## Ir2 Mg1 Ta1 (Fm-3m, No. 225)
TASK results
density of states within about 0.2 eV of the Fermi level: 0.807 states/eV per atom
mean Fermi velocity: 3.757 10⁵ m/s

## Nb3VCN2 (Immm)
hybrid DFT (HSE06) results
density of states within about 0.2 eV of the Fermi level: 0.402 states/eV per atom

## Cu1 Ge2 Ir1 Mg4 (P-6m2, No. 187)
DFT (PBEsol) results
volume: 17.1 Å³ per atom

## Ag5 Br1 I4 (I4/mmm, No. 139)
DFT (r2SCAN) results
remark: doubtful: two programs disagree under PBEsol
birefringence (extraordinary less ordinary index): 0.003

## Li5 Pt1 (P4/mmm, No. 123)
WC results
lowest optical phonon at the zone centre (negative if imaginary): 111.8 cm⁻¹

## As1 O2 Y2 (I4/mmm, No. 139)
SevenNet-l3i5 (machine-learned potential) results
lowest optical phonon at the zone centre (negative if imaginary): 57.46 cm⁻¹

## Bi1 In5 S2 Se2 Te5 (Cm, No. 8)
r²SCAN+D3(BJ) results
theoretical band gap: 0.57 eV

## Nb2 Ru2 Ta3 V1 (Fmmm, No. 69)
hybrid DFT (HSE06) results
volume: 16.0 Å³ per atom

## Al1 Ga2 N5 Sc2 (R-3m, No. 166)
DFT (PBEsol) results
mean electron mass: 0.43 electron masses

## Cu1 V7 (Im-3m, No. 229)
DFT-LDA results
volume: 12.3 Å³ per atom

## CdHgTe2 (R3m)
DFT-LDA results
lowest optical phonon at the zone centre (negative if imaginary): 19.86 cm⁻¹

## W (Im-3m, No. 229), +0.5% uniaxial strain along [111]
DFT (PBEsol) results
density of states within about 0.2 eV of the Fermi level: 0.462 states/eV per atom
mean Fermi velocity: 8.203 10⁵ m/s
Drude plasma energy (mean over directions): 7.783 eV
Drude plasma energy (in the basal plane): 7.791 eV
Drude plasma energy (along c): 7.768 eV
resistivity times mean free path, ρλ (mean over directions): 7.926 10⁻¹⁶ Ω m²
expt.: W (Im-3m): product of resistivity and mean free path 10.1 10⁻¹⁶ Ω m² (film, by Fuchs' model, Fuchs-Sondheimer fit of resistivity against thickness); unstrained W (Im-3m): plasma energy 6.41 eV (Drude fit by eye to infrared optical constants)